Ru5NiMoTi in Pmm2 / PET-OMat-S (machine-learned potential) / isotropic shear modulus μ (Hill approximation): 114.5 GPa / Hill-averaged Young's modulus: 296.8 GPa / Poisson's ratio (Voigt–Reuss–Hill average): 0.296 / longitudinal wave velocity of the polycrystalline aggregate: 6.119 km s⁻¹ / aggregate shear-wave velocity V_S: 3.293 km s⁻¹ / Debye temperature from elastic wave velocities: 455.1 K
MgCd6S7 in R3m / PET-OMat-S (machine-learned potential) / atomic volume: 26 Å3/atom
Al5Ni2Hf in I4/mmm / PBEsol+DMFT / highest long-lived on-site d-electron moment in the paramagnetic (PM) phase: 0.017 μB / largest instantaneous d-electron local moment: 0.923 μB / quasiparticle mass enhancement 1/Z: 1.074
Co4Nb3Ge2Si2 in Immm / MACE-MPA-0 (machine-learned potential) / isotropic shear modulus μ (Hill approximation): 111.0 GPa / Hill-averaged Young's modulus: 285.4 GPa / Poisson's ratio (Voigt–Reuss–Hill average): 0.286 / longitudinal wave velocity of the polycrystalline aggregate: 6.839 km s⁻¹ / aggregate shear-wave velocity V_S: 3.743 km s⁻¹ / Debye temperature from elastic wave velocities: 520.0 K
Rh5HfY4 in P4/mmm / PET-OMat-S (machine-learned potential) / enthalpy of formation: -0.8 eV/atom
CuNi2In in I-4m2, on the lattice of PtNi2In / r2SCAN+rVV10 / calculated bandgap energy: 0.0 eV
Sr2HfTiO6 in I4/m, +1.5% shear strain between [001] and [110] / r²SCAN / strain energy per atom: 0.588 meV atom⁻¹ / τ: 1.241 GPa
L12 Al3Zr / GGA-PBEsol / enthalpy of formation: -0.5 eV/atom [expt.: Al3Zr (I4/mmm): formation enthalpy -206 kJ/mol (at 298 K, by solution calorimetry)]
Pt2Ta3ZrGe4 in Cm / HSE12+SOC / calculated bandgap energy: 0.0 eV
Co2Ti5 in C2/c, at 15 GPa / MS1 (remark: doubtful: the average over energy may be far from the value at the Fermi level itself, and can even change the other way) / N(E) within ~0.4 eV of E_F: 0.949 states/eV per atom
Co4PtMn in Cmmm / r²SCAN / enthalpy of formation: -0.2 eV/atom
CuFe2Se4 in C2/m / PBEsol+SOC / net magnetic moment μ: 0.2 Bohr magnetons per atom
Hg3Pt3La2 in Amm2 / r²SCAN / N(E) within ~0.2 eV of E_F: 0.481 states/eV per atom
MnFe2Al in P4/mmm, on the lattice of MnFe2Ga / DFT-LDA / N(E) within ~0.2 eV of E_F: 0.960 states/eV per atom / avg. Fermi velocity v_F: 2.858 10⁵ m/s / spin polarisation near the Fermi level: -4.50 % / largest atomic spin magnetic moment: 1.944 μB / magnetocrystalline anisotropy energy (positive for an easy axis): -0.017 meV atom⁻¹ / uniaxial magnetocrystalline anisotropy constant K_u (positive for easy axis): -0.240 MJ/m³
LuSc2InN4 in P2/m / GGA-PBEsol / lowest q = 0 optical phonon frequency ν_opt (minus sign if imaginary): 108.6 cm^-1
V10MnCuSi4 in I-42m, at 5 GPa / r²SCAN / N(E) within ~0.4 eV of E_F: 0.668 states/eV per atom
fluorite-type SnO2 / RPA@r2SCAN / enthalpy of formation: -1.7 eV/atom [expt.: SnO2 (tetragonal, P42/mnm): formation enthalpy -581 kJ/mol (293 K)]
NiCo2RuGe2 in P3m1, on the lattice of RuCo2NiSi2 / HSE03 / calculated bandgap energy: 0.0 eV
alpha-SnSe in Pnma / r2SCAN+rVV10 / longest Se–X distance (X = first-shell neighbor): 2.776 Å
HfNi2Si2 in I4/mmm, -0.75% uniaxial strain along [100] / vdW-DF2 / atomic volume: 14 Å3/atom
Sn2IrMg in Cmcm / GGA-PBEsol / atomic volume: 20 Å3/atom
1T-VS2 in P-3m1, at 4.5 GPa / HSE06+D3(BJ) / calculated bandgap energy: 0.0 eV
V2Pd in Cmcm / r2SCAN+rVV10 / N(E) within ~0.4 eV of E_F: 1.001 states/eV per atom
FeRbO6I in P312, at 10 GPa / AM05+U / largest atomic spin magnetic moment: 3.812 μB